1. FeIY (P3̄m1, no. 164): r2SCAN+rVV10 volume 26.3 Å³/atom
2. Co2FeSb3O12 (I41md): r2SCAN+U largest altermagnetic splitting 0.40 eV, mean altermagnetic splitting 0.099 eV
3. K2MoO3F (I4mm): constrained RPA (on PBEsol's bands without spin) repulsion U in the frontier d bands by constrained RPA 3.2 eV, Hund's coupling J in the frontier d bands by constrained RPA 0.26 eV, ratio U/W of the frontier d bands by constrained RPA 0.87, ratio of the cost of moving an electron between two ions to its orbitals' spread by hopping 1.01
4. AgF₃Mn (Cmcm, no. 63): r2SCAN+U density 5.53 g/cm³, energy above competing phases 36 meV/atom
5. NbI2Br2 (P-1): r2SCAN+D4 formation energy -0.82 eV/atom
6. monoclinic potassium chlorate: HSE06 calculated least direct gap 7.18 eV; vs observed: band gap = 8.0 eV (reflection and photoemission yield spectra)
7. F₈HgLu₂ (C2/m, no. 12): HSE06 calculated band gap 5.19 eV
8. GdLa₂Ni₆ (I4₁/amd, no. 141): r²SCAN density 9.13 g/cm³, energy above competing phases 22 meV/atom, cohesive energy 4.70 eV/atom, states at Fermi level 0.46 per eV per atom
9. MgFe2F6 (C2/m): PBE lead of parallel spins over the best other order -1 meV per magnetic atom
10. Cs₂F₂O₂Sn (I4/mmm, no. 139): r²SCAN density 5.74 g/cm³, energy above competing phases 109 meV/atom, cohesive energy 4.05 eV/atom
11. AuPSe₄Tl₂ (P2₁/m, no. 11): r2SCAN+rVV10 density 7.29 g/cm³, cohesive energy 3.16 eV/atom
12. AgCsF₆Ni (Imma, no. 74): r2SCAN+U largest atomic moment 1.54 μB, magnetisation 0.00 T, size of the spin polarisation at Fermi level 100 %